DFT results

* Zr6TiTe2 [P-62m]: PBEsol density of states within about 0.2 eV of the Fermi level 0.772 states/eV per atom
* AlScZnO4 [Imma, orthorhombic], on the lattice of ZnGaAlO4: PBEsol elastic Debye temperature 653.9 K
* CoNa2GeO4 [Pmn2_1, orthorhombic]: PBE+U largest spin moment on one atom 2.668 μB [experimental value: CoNa2GeO4 (phase not stated): ordered moment = 3 μB (for Co, 1.2 K)]
* ReMoTe4 [P-6m2, hexagonal]: r²SCAN (remark: doubtful: it includes the strain energy of another functional's geometry) energy of formation -0.05 eV per atom
* TiHfSr2O6 [Amm2, orthorhombic], -1% biaxial strain in the (001) plane: SevenNet-0 (machine-learned potential) energy relative to the unstrained cell 2.535 meV/atom, mean in-plane stress, positive in tension -3.054 GPa
* Hf4TaC2N3 [R-3m, rhombohedral], +0.8% biaxial strain in the (0001) plane: PET-OMAD-S (machine-learned potential) volume 11.6 Å³ per atom
* ordered MgS0.5Se0.5 [P-4m2, tetragonal], -1.6% uniaxial strain along [001]: GW (G₀W₀@PBE) calculated smallest direct gap 4.308 eV
* ordered NiGe0.5Si0.5 [Pmn2_1, orthorhombic]: PBEsol density of states within about 0.2 eV of the Fermi level 0.257 states/eV per atom
* wurtzite InN [P6_3mc, hexagonal]: PBEsol (remark: doubtful) elastic constant C44 46.38 GPa, Poisson's ratio (Hill average) 0.328, Vickers hardness (empirical estimate) 7.906 GPa, longitudinal speed of sound in a polycrystal 5.449 km/s, transverse speed of sound in a polycrystal 2.754 km/s, elastic Debye temperature 368.7 K [experimental value: Vickers hardness = 11.2 GPa, Debye temperature = 660 K (calorimetric, fit over narrow temperature range, heat capacity Debye fit); InN (P63mc): C44 = 55 GPa (film, grazing-incidence inelastic x-ray scattering)]
* Pt2Co4La3Ge6 [P4mm, tetragonal]: PBE volume 18.1 Å³ per atom
* BaSc2ZrO6 [P4/mmm]: r²SCAN volume 12.9 Å³ per atom
* Ti2ZrBa3Se9 [P4mm, tetragonal], +2.4% biaxial strain in the (100) plane, other dimensions held: PBEsol density of states within about 0.4 eV of the Fermi level 0.256 states/eV per atom, energy relative to the unstrained cell 11.06 meV/atom, mean in-plane stress, positive in tension 2.671 GPa